First-principles data

Compound  Symmetry  System  expt.  Theory  Remark  Theoretical smallest direct gap [eV]
magnesium telluride  F-43m  ε_[001] = -1%, uniaxial  unstrained MgTe (F-43m): band gap 3.5 eV (quoted in the Experimental column of Table 1)  TASK  -  4.672
LuMoN3  Cmcm  -  -  sX-LDA  -  1.391
BeZnHgTe3  Cc  -  -  DFT (PBEsol)  -  1.087
YCuSe2  P2/m  -  -  M05  -  2.928
Ba2CaO3  Immm  at the lattice parameters of Ba2SrO3  -  mBEEF  -  2.888
Mg2Hg2Se3Te  P3m1  under biaxial strain of +2% in the (0001) plane  -  evGW@r2SCAN  -  0.778
NaTaN2  R-3m  at 10 GPa  -  GW (G₀W₀@PBE)  -  2.757
NbIrGe  F-43m  on the lattice of NbIrSn  -  hybrid DFT (HSE06)  -  1.978
AlBiSe3  C2/m  -  -  PBEsol+D3  -  0.990
Mg4STe3  Amm2  -  -  r2SCAN+D3(BJ)  -  2.234
Pb4F4I3Br  I4mm  -  -  rVV10  -  1.790
Pb3SnSe4  P4/mmm  -  -  DFT (r2SCAN)  doubtful: the gap is so narrow that the bands may be crossed or inverted  0.098
Mg2SeTe  P3m1  strained +6.75% in shear between [0001] and [1-100]  -  PBE0  -  3.250
MgBi4O8  P-1  under biaxial strain of +1% in the (001) plane  -  evGW0@r2SCAN  -  2.345
Hg4CdSe2Te3  Imm2  under biaxial strain of +1% in the (010) plane  -  r2SCAN+SOC  doubtful: the gap is so narrow that the bands may be crossed or inverted  0.032
TiPt2S2Se4  C2/m  on the lattice of HfPt2S2Se4  -  HSE06+D3(BJ)  -  0.756